* TiCo in #221: MS-PBEl energy of formation -0.53 eV per atom [experiment: formation enthalpy = -82.6 kJ/mol, or -0.428 eV/atom (298 K, direct synthesis calorimetry)]
* HfZrI₄Cl₂ in #6, superlattice with 2/2 periodicity: rev-vdW-DF2 calculated band gap 0.00 eV